Simulation summary

Q: What does LDA give for BaCa2MgSi2O8 (space group P-3)?
A: The volume is 11.9 Å³ per atom.
When it is measured, the volume is 12.38 Å³/atom (diffraction).

Task: estimate the mBEEF result for SrMg3S4 (space group P4/mmm).
Answer: formation energy -1.66 eV per atom

Q: What does PBEsol give for Ti2V2Au (space group I4/mmm)?
A: The bulk modulus is 165 GPa.

Task: estimate the r²SCAN+rVV10 result for InGeSbSe4 (space group R3m) (+4.5% shear strain between [11-20] and [0001]) (remark: without LO-TO splitting).
Answer: highest zone-center phonon 220 cm⁻¹

Q: What does r²SCAN+D3(BJ) give for TiMoS3Se (space group P3m1) (+2.25% uniaxial strain along [11-20])?
A: The lattice constant a is 3.282 Å, the lattice constant c is 12.25 Å, the density is 4.571 g/cm³, the mean distance to the nearest neighbour is 2.431 Å, the shortest distance from Ti to its first shell of neighbours is 2.415 Å and the longest distance from Ti to its first shell of neighbours is 2.435 Å.

Q: What does PET-OMat-S (machine-learned potential) give for CaLaSi2 (space group Amm2)?
A: The formation energy is -0.64 eV per atom.

Task: estimate the PBEsol result for Sr2LaRuO6 (space group P-1) (remark: not the ground state).
Answer: formation energy -2.43 eV per atom

Task: estimate the WC result for SrGa2Ge2 (space group P-3m1).
Answer: density of states within about 0.2 eV of the Fermi level 0.211 states/eV per atom

Q: What does r2SCAN give for LiSnP (space group R-3m) (on the lattice of LiSnAs)?
A: The mean distance to the nearest neighbour is 2.669 Å and the mean distance from the P site to its 7 nearest neighbours is 2.688 Å.

Q: What does PBEsol give for Na3LiSe2 (space group P-4m2)?
A: The formation energy is -1.06 eV per atom.

Q: What does r²SCAN+SOC give for Sc2Rh3In2 (space group R-3m)?
A: The density of states within about 0.2 eV of the Fermi level is 0.482 states/eV per atom.

Q: What does r²SCAN+D3(BJ)-ATM give for Be2PN3 (space group Cmc2_1) (+0.75% uniaxial strain along [001])?
A: The volume is 7.8 Å³ per atom.

Task: estimate the r2SCAN result for Cd2MnSe3 (space group P63mc) (remark: not the ground state).
Answer: magnetic moment 0.83 μB per atom

Q: What does PBEsol give for ScMnFeCo3 (space group R3m)?
A: The formation energy is -0.14 eV per atom.

Q: What does B3PW91 give for HgCdSe2 (space group Pmc21)?
A: The calculated smallest direct gap is 0.953 eV.

Task: estimate the LDA result for KS (space group P-6m2).
Answer: volume 27.7 Å³ per atom

Q: What does PBEsol give for Ca6SeTe3S2 (space group C2)?
A: The lattice constant a is 7.376 Å, the lattice constant b is 12.78 Å, the lattice constant c is 7.369 Å, the density is 3.902 g/cm³, the mean distance to the nearest neighbour is 2.910 Å and the β of the conventional cell is 110.1 °.

Q: What does r2SCAN give for CaIn2As2 (space group R-3m)?
A: The shear modulus (Hill average) is 33.44 GPa, the Young's modulus (Hill average) is 82.85 GPa, the elastic constant C11 is 104.5 GPa, the elastic constant C12 is 25.28 GPa and the elastic constant C13 is 29.68 GPa.

Task: estimate the r²SCAN+rVV10 result for Mo2TiTe6 (space group C2/m).
Answer: density 7.006 g/cm³, mean distance to the nearest neighbour 2.713 Å, lattice constant a 15.10 Å, lattice constant b 3.596 Å, lattice constant c 9.497 Å and β of the conventional cell 112.4 °

Q: What does r²SCAN+rVV10 give for HfTiSe2Te2 (space group P3m1) (on the lattice of HfZrSe2Te2) (remark: without LO-TO splitting)?
A: The highest zone-center phonon is 264 cm⁻¹.

Task: estimate the N12 result for Hf2VSi2Ge (space group Cmmm).
Answer: formation energy -0.56 eV per atom

Q: What does r2SCAN give for WPt2 (space group I4/mmm)?
A: The formation energy is -0.21 eV per atom.

Task: estimate the PBEsol result for BiSO3F (space group P21/m).
Answer: mean distance from Bi to its 7 nearest neighbours 2.382 Å

Task: estimate the PBEsol result for TiAlGe (space group P-62m).
Answer: density of states within about 0.2 eV of the Fermi level 0.816 states/eV per atom, spin polarisation near the Fermi level 3.73 %, shear modulus (Hill average) 27.97 GPa, Young's modulus (Hill average) 77.91 GPa, elastic constant C11 163.2 GPa and elastic constant C12 132.2 GPa